{"compound": "rhombohedral bismuth ferrite", "space_group": "R3c", "method": "HSE06 hybrid DFT", "remark": "with a line 73% as strong at 76 cm⁻¹", "position of the strongest Raman peak above 50 cm⁻¹ (HSE06) [1/cm]": 155}
{"compound": "Sr3Ag4Sb4", "space_group": "Immm", "method": "r2SCAN meta-GGA", "ΔHf [eV atom⁻¹]": -0.70}
{"compound": "magnesium manganese telluride (MgMnTe2)", "space_group": "P-4m2", "system": "temperature: 300", "method": "HSE06 hybrid DFT", "remark": "without scattering by spins", "κL along the highest-κL direction (BTE, HSE06, 300 K) [W/(m·K)]": 12.88, "average isotopically pure lattice thermal conductivity at 300 K (BTE, HSE06) [W/(m·K)]": 12.55, "lattice contribution to the a-axis thermal conductivity at 300 K (HSE06 + BTE) [W/(m·K)]": 11.83, "κph,b (300 K, HSE06 BTE) [W/(m·K)]": 11.83, "c-axis lattice thermal conductivity at 300 K from the Boltzmann transport equation with HSE06 [W/(m·K)]": 12.88}
{"compound": "zinc beryllium sulfide (Zn3BeS4)", "space_group": "R3m", "method": "ensemble Monte Carlo (on r2SCAN's valleys corrected by HSE06)", "drop in electron drift velocity from its peak to its value at twice the peak field [%]": 13, "peak electron drift velocity [10⁷ cm/s]": 1.42, "electric field to reach 90% of the maximum electron drift velocity [kV/cm]": 53, "μe along the field (Monte Carlo) [cm²/Vs]": 430, "average energy per electron in an electric field of 100 kV/cm [eV]": 0.221, "transient electron drift velocity averaged over the initial 50 nm at 100 kV/cm [10⁷ cm/s]": 1.68}
{"compound": "holmium ruthenium silicide (HoRuSi)", "space_group": "Pnma", "method": "r2SCAN meta-GGA", "V/N [A^3/atom]": 17.5}
{"compound": "RbLiCeO3", "space_group": "Cmcm", "method": "r2SCAN meta-GGA", "modulus of rigidity (G) [GPa]": 33, "E [GPa]": 83}
{"compound": "lead zinc vanadate hydroxide", "space_group": "P2_12_12_1", "system": "temperature: 300", "method": "r2SCAN+U", "κL along c at 300 K (r2SCAN+U, phonon BTE) [W/(m·K)]": 1.14}
{"compound": "grossite (calcium dialuminate)", "system": "temperature: 300, mass of: Ca, mass: 137.0", "method": "Boltzmann equation in the hybrid HSE06, with Ca's mass set to 137", "average κL at 300 K (HSE06 BTE, one element's mass modified) [W/(m·K)]": 7.34, "largest eigenvalue of the κl tensor at 300 K (Peierls–Boltzmann equation, HSE06, mass of one species rescaled) [W/(m·K)]": 9.21, "lattice thermal conductivity along the least conductive direction at 300 K (BTE, HSE06, atomic mass of one element changed) [W/(m·K)]": 6.27, "lattice thermal conductivity anisotropy ratio κ_max/κ_min at 300 K (BTE, HSE06, one element's mass changed)": 1.47, "average κL without isotope scattering at 300 K (HSE06 BTE, one element's mass modified) [W/(m·K)]": 7.40, "average fractional linewidth Γ/ω at T = 300 K from the HSE06 phonon BTE with a fictitious mass for one atomic species [%]": 1.21}
{"compound": "calcium manganese oxide (Ca2Mn3O8)", "space_group": "C2/m", "method": "r2SCAN meta-GGA", "r2SCAN BTE mean free path Λ50 at 50% thermal conductivity accumulation at 300 K [nm]": 61.0, "r2SCAN BTE 4ph share of heat-carrying phonon scattering at T = 300 K [%]": 2.5}
{"compound": "B3 magnesium telluride", "method": "Boltzmann equation in r2SCAN", "r2SCAN BTE coherent share of κ_lat at 300 K [%]": 1.00, "max/min LTC anisotropy at 300 K (DFT-r2SCAN + BTE)": 1.00, "smallest principal value of the lattice thermal conductivity tensor at 300 K from the Boltzmann transport equation with r²SCAN [W/(m·K)]": 18.13, "average phonon broadening relative to mode frequency at 300 K from the BTE with the r2SCAN functional [%]": 0.80, "average κL (r2SCAN, 300 K) [W/(m·K)]": 18.0}
{"compound": "intermetallic TmZr2Sn", "space_group": "Cmcm", "method": "DFT (PBEsol)", "logarithmic average phonon frequency ω_log [meV]": 13.5, "λep⟨(ħω)²⟩ [meV²]": 66}
{"compound": "IrPt2Au", "space_group": "P4/mmm", "method": "r2SCAN meta-GGA", "V/N [A^3/atom]": 15.6}
{"compound": "AgAlTe2", "space_group": "I-42d", "method": "AMSET without the carriers' screening of phonons (r2SCAN's bands fitted to HSE06's, with spin-orbit coupling)", "Seebeck coefficient calculated with AMSET at 900 K and an electron concentration of 10¹⁹ cm⁻³ [μV/K]": -207, "electron POP scattering rate at 900 K (undoped crystal) [per ps]": 59.6}
{"compound": "calcium ruthenium oxide (Ca4RuO6)", "space_group": "R-3c", "system": "(10-11) face", "method": "r2SCAN meta-GGA", "surface energy [J/m^2]": 1.25}
{"compound": "ZrGe2O6", "space_group": "P-31m", "system": "temperature: 300", "method": "HSE06 hybrid DFT", "κL along the highest-κL direction (BTE, HSE06, 300 K) [W/(m·K)]": 17.65, "average isotopically pure lattice thermal conductivity at 300 K (BTE, HSE06) [W/(m·K)]": 17.36, "four-phonon scattering fraction for heat-carrying phonons at 300 K (BTE, HSE06) [%]": 2.5, "mean free path above which phonons carry half of the heat at 300 K (Boltzmann transport, HSE06) [nm]": 53.3, "lattice contribution to the a-axis thermal conductivity at 300 K (HSE06 + BTE) [W/(m·K)]": 17.65, "κph,b (300 K, HSE06 BTE) [W/(m·K)]": 17.65}
{"compound": "tantalum vanadium carbide (TaV2C)", "space_group": "P4/nmm", "method": "anisotropic Eliashberg theory in r2SCAN", "r2SCAN superconducting critical temperature from the anisotropic Eliashberg equations [K]": 8.2}
{"compound": "T2-phase Nb5GeB2 (112)", "method": "r2SCAN meta-GGA", "surface energy [J/m^2]": 2.84}
{"compound": "zinc scandium sulfide (ZnSc6S4)", "space_group": "C2/m", "method": "r2SCAN meta-GGA", "modulus of rigidity (G) [GPa]": 49, "E [GPa]": 123}
{"compound": "cesium scandium tungsten oxide (CsScW2O8)", "space_group": "P-3m1", "method": "r2SCAN meta-GGA", "magnetic moment per atom [μB per atom]": 0.00}
{"compound": "scandium bismuth selenide (Sc2BiSe)", "space_group": "R-3m", "method": "Meep, on r2SCAN+rVV10", "WGP ER (λ = 193 nm) [dB]": 19.8, "wire grid polarizer transmission (193 nm) [%]": 27}
{"compound": "ε-Ag2V4O11", "space_group": "C2/m", "method": "HSE06 hybrid DFT", "calculated minimum direct band gap [eV]": 2.50, "volumetric mass density [g cm⁻³]": 4.74, "signed distance to the hull of all other phases (positive above) [meV atom⁻¹]": 25}
{"compound": "Sr4BiNTe", "space_group": "I4mm", "method": "strained cells' stresses (r2SCAN+rVV10)", "AMSET input longitudinal modulus [GPa]": 75}
{"compound": "La2InO", "space_group": "Cmcm", "system": "(010) surface", "method": "r2SCAN meta-GGA", "surface energy [J/m^2]": 0.69}
{"compound": "strontium orthostannate", "space_group": "P4_2/ncm", "method": "an optimally tuned hybrid (PBE-based, with a spin-orbit correction)", "calculated band gap indirectness (E_dir − Eg) from the optimally tuned hybrid [eV]": 0.00}
{"compound": "Al2SeS", "space_group": "P3m1", "method": "vdW-DF-cx", "magnetic moment per atom [μB per atom]": 0.00}
{"compound": "NiAs-type platinum monobismuthide", "space_group": "P6_3/mmc", "method": "Eliashberg theory (on r2SCAN's linear response, with PBEsol's spin-orbit correction)", "r2SCAN λ⟨ω²⟩ with spin-orbit correction where applied [meV²]": 47, "logarithmic moment ω_log of the Eliashberg spectral function at the r2SCAN level, after any spin-orbit correction [meV]": 7.9}
{"compound": "praseodymium iridium silicide (Pr2Ir3Si5)", "space_group": "Ibam", "method": "r2SCAN meta-GGA", "V/N [A^3/atom]": 17.3}
{"compound": "Be2SnSiP4", "space_group": "I-4", "method": "r2SCAN, quasi-harmonic to first order", "r²SCAN orientation-averaged coefficient of linear thermal expansion at 300 K [ppm/K]": 5.0, "average linear thermal expansion coefficient from 300 to 1000 K calculated with r2SCAN [ppm/K]": 6.5, "mode-averaged Grüneisen parameter at 300 K calculated with the r²SCAN functional": 0.72, "(∂P/∂T)_V at 300 K (r2SCAN) [MPa/K]": 1.28, "coefficient of thermal expansion αa in the a direction at 300 K calculated with r2SCAN [ppm/K]": 4.8, "axial thermal expansivity along b at T = 300 K from r²SCAN [ppm/K]": 4.8}
{"compound": "holmium manganese silicide (HoMn2Si2)", "space_group": "I4/mmm", "method": "Meep, on r2SCAN", "WGP ER (λ = 193 nm) [dB]": 26.8, "wire grid polarizer transmission (193 nm) [%]": 28}
{"compound": "intermetallic Ca3Au2Bi (201)", "space_group": "Pnma", "method": "r2SCAN+rVV10", "surface energy [J/m^2]": 0.81}
{"compound": "NaH2AsO4·H2O", "space_group": "P2_12_12_1", "method": "r2SCAN meta-GGA", "V/N [A^3/atom]": 10.1, "lab value": "NaAsH4O5 (P21/m): volume = 10.66 Å³/atom (diffraction)"}
{"compound": "NaNdFeWO6", "space_group": "P2_1", "method": "r2SCAN meta-GGA", "remark": "4f moments left out; the magnetic order is undecided", "magnetic moment per atom [μB per atom]": 0.40}